DFT results

According to PBEsol+D3(BJ), a (110) slab of zincblende CdTe (space group F-43m, No. 216) (thickness t = 4.7 Å) has a valence band maximum below the vacuum level of 5.48 eV. Experiment gives the (110) surface of CdTe (F-43m) an ionisation energy of 5.8 eV ((110) face).
At the HSE level, a (001) slab of rutile-type ZrO2 (space group P4_2/mnm, No. 136) (thickness t = 8.1 Å) shows a valence band maximum below the vacuum level of 6.18 eV.
According to PBE+D3, a (10-10) slab of wurtzite MgTe (thickness t = 7.9 Å) has a valence band maximum below the vacuum level of 5.87 eV.
At the GGA-PBEsol level, MgZn3F8 (space group Immm) shows a ΔEf of -2.62 eV atom⁻¹.
At the r²SCAN level, the (001) surface of rock-salt ZrN (space group Fm-3m) (11.4 Å film) shows a DOS within ~0.2 eV of EF of 0.329 states/eV per atom.
According to HSE06+D3(BJ), a substitutional tellurium dopant (Te_As) in a sheet of As (in-plane biaxial strain ε = +2%, substitution fraction 1/32) has a conduction band minimum below the vacuum level of 3.80 eV.
According to GGA-PBEsol, a (11-20) slab of wurtzite HgSe (thickness t = 8.7 Å) has a calculated minimum vertical band gap of 0.777 eV. Experiment gives bulk HgSe (F-43m) a band gap of 0.0 eV (zero-gap material).
According to DFT-LDA, a (110) film of CuZnO2 (about 8 Å thick ({110} on the underlying tetragonal axes)) has a conduction band minimum below the vacuum level of 5.11 eV.